Simulation summary

Cu3HgTe4 (P-43m) was studied in r2SCAN+rVV10, where its mean atomic volume equals 24 Å³/atom.

Within HSE06, VCu3 (P6_3/mmc) is found to have a total magnetic moment per atom of 0.0 μ_B/atom.

Hf2ZrGeO8 (C2/m) was studied in TASK, where its theoretical E_g^dir equals 3.836 eV.

Within HSE06, LuRuZn4 (F-43m) is found to have a Hill shear modulus of 71.48 GPa, a modulus of elasticity (Hill average) of 178.9 GPa, an elastic constant C11 of 212.1 GPa, an elastic constant C12 of 73.87 GPa, an elastic constant C44 of 73.10 GPa and a VRH Poisson's ratio of 0.251.

Experiment gives Bi2Se3 (R-3m) a band gap of 0.27 eV (tetradymite, 298 K). Within rev-vdW-DF2, α-Bi2Se3 is found to have a theoretical bandgap of 0.2 eV.

Within MACE-MPA-0 (machine-learned potential), HfNb3O8 (R-3m) is found to have a frequency of the lowest Γ-point optical mode (negative values denote imaginary frequencies) of 69.01 1/cm.

CrPt4Ni3 (I4/mmm) was studied in HISS, where its total magnetic moment per atom equals 1.0 μ_B/atom.

Within LDA, MnCuCoAl (F-43m) is found to have an electronic density of states near the Fermi level (within about 0.2 eV) of 0.758 states/eV per atom, an average Fermi velocity of 3.578 10⁵ m/s, a spin polarisation of the electronic states near the Fermi level of -25.29 % and a maximum atom-resolved spin moment of 2.713 μB.

VCoGe (P4/nmm) was studied in LDA, where its electronic density of states near the Fermi level (within about 0.4 eV) equals 0.643 states/eV per atom.

Within HSE12, HfTiNbPb (P4mm) is found to have a theoretical bandgap of 0.0 eV.

Within LDA, ScInS2 (P63/mmc) (+1% biaxial strain in the (10-10) plane, other dimensions held) (remark: doubtful) is found to have a m_e* of 0.42 m0.

Al4CO4 (Cmc2_1) was studied in TPSS, where its m_e* equals 0.38 m0.

Within r²SCAN, Sc6Ru4FeCo (P4/mmm) (+1% uniaxial strain along [100]) (remark: doubtful) is found to have a strain energy of 0.564 meV atom⁻¹ and a uniaxial tensile stress (negative in compression) of 0.955 GPa.

Within PBEsol, NbAl8 (I4/mmm) (remark: without LO-TO splitting) is found to have a highest optical phonon frequency at Γ of 304 1/cm.

U3O8 (P-62m) (started as P-62m) was studied in HSE12s, where its total magnetic moment per atom equals 0.2 μ_B/atom.

Ti2Ir3CuSi4 (P-4m2) was studied in HSEsol, where its mean atomic volume equals 14 Å³/atom.

Nb2Ta2S5Se3 (P3m1) (at 3 GPa) was studied in r2SCAN+D3(BJ), where its mean atomic volume equals 19 Å³/atom.

C4H6N4O3S2 (P-1) was studied in rVV10, where its m_e* equals 2.68 m0.

VMoMnGe (F-43m) was studied in MACE-MPA-0 (machine-learned potential) (remark: not the ground state), where its bulk modulus K equals 155 GPa.

Within PET-OMat-S (machine-learned potential), W2Fe3Sb (P6_3/mmc) is found to have a Hill shear modulus of 77.68 GPa, a modulus of elasticity (Hill average) of 207.3 GPa, an elastic constant C11 of 357.2 GPa, an elastic constant C12 of 187.0 GPa, an elastic constant C13 of 136.2 GPa and an elastic constant C33 of 275.3 GPa.

Within r²SCAN, PtIrNi (P3m1) (on the lattice of PtCoNi) is found to have an average nearest-neighbour interatomic distance of 2.514 angstrom and an avg. NN distance at the Ir site (12 neighbors) of 2.589 angstrom.

When C6H6 (P21/c) at ambient pressure is measured, the volume is 9.30 Å³/atom (298 K, diffraction). Within HSE06+D3, monoclinic benzene (C6H6) (P2_1/c) (at 3 GPa) is found to have a mean atomic volume of 8 Å³/atom.

Within PET-OMat-S (machine-learned potential), RhMgIn3 (Pm-3m) is found to have a bulk modulus K of 52 GPa.

Hg2Zn3S2Te3 (R3m) (+3% uniaxial strain along [1-100]) was studied in N12, where its strain energy equals 2.649 meV atom⁻¹ and its uniaxial tensile stress (negative in compression) equals 1.127 GPa.

Within LDA, CaInAlSe4 (I-4) (remark: doubtful: it relaxed to a cell whose proportions differ from the given one's by over 8%) is found to have a m_e* of 0.23 m0.

Within HSE06, CaGaAsO (P6_3mc) is found to have a m_e* of 0.28 m0.

Within r²SCAN, BeFe2Si (P4/mmm) is found to have a density ρ of 6.484 g cm⁻³, an average nearest-neighbour interatomic distance of 2.302 angstrom, a unit-cell parameter a of 2.708 angstrom, a length of lattice vector c of 5.197 angstrom and an avg. NN distance at the Fe site (14 neighbors) of 2.467 angstrom.

Ag2BiGaSe4 (P-1) (P-1 order) was studied in MS-PBEl (remark: doubtful: it includes the strain energy of another functional's geometry), where its E_form equals -0.3 eV/atom.

Within PBEsol, VPd5Te (P4/mmm) is found to have an E_form of -0.2 eV/atom.

Within HSE06, K5AgO2Se (P4/mmm) (-2% uniaxial strain along [001]) is found to have a mean atomic volume of 28 Å³/atom.

Co2NiSn (P4/mmm) (on the lattice of Co2NiGa) was studied in HSE06, where its total magnetic moment per atom equals 0.9 μ_B/atom.

Within r2SCAN+D3(BJ), SeO2Cl2 (Fdd2) (at 4 GPa) is found to have a m_e* of 0.63 m0.